Computed values

| formula | space group | experiment | method | volume [Å³ per atom] |
|---|---|---|---|---|
| RbPaBi$_2$ | R$\bar{3}$m, no. 166 | - | r²SCAN+rVV10 | 39 |
| NaSr2TcH6 | Fm-3m | - | r2SCAN | 12 |
| HfPt4Cu3 | I4/mmm | - | r2SCAN | 14 |
| Sr$_2$Mg$_{12}$Sn$_7$ | P$\bar{6}$, no. 174 | - | r2SCAN | 25 |
| Ca$_2$Cu$_4$AlSi$_3$ | P$\bar{4}$m2, no. 115 | - | r2SCAN | 16 |
| Fe$_{15}$Ir | Pm$\bar{3}$m, no. 221 | - | r2SCAN | 12 |
| Ba$_3$Ca$_2$Au$_2$ | C2/m, no. 12 | - | r2SCAN | 40 |
| Mg$_2$GaBi | P4/mmm, no. 123 | - | r2SCAN | 23 |
| C18H16CdN14O2 | P-1 | - | r²SCAN+rVV10 | 9 |
| W$_3$MoTe$_6$Se$_2$ | P$\bar{6}$m2, no. 187 | - | r²SCAN+rVV10 | 24 |
| Ti$_5$MnFe$_4$ | P4/mmm, no. 123 | - | r2SCAN | 13 |
| Ca$_2$Zn$_4$InAl$_3$ | P$\bar{4}$m2, no. 115 | - | r2SCAN | 20 |
| monoclinic Mo$_8$O$_{23}$ | P2/c, no. 13 | volume = 14.21 Å³/atom (diffraction) | r²SCAN+U | 14 |
| Tl$_2$Sn(PO$_4$)$_2$ | P$\bar{3}$, no. 147 | - | r2SCAN | 16 |
| Li$_2$HfTiIr$_2$Ge$_2$ | P$\bar{4}$m2, no. 115 | - | r2SCAN | 14 |
| LiMnInF$_6$ | P4$_2$nm, no. 102 | - | r²SCAN+U | 13 |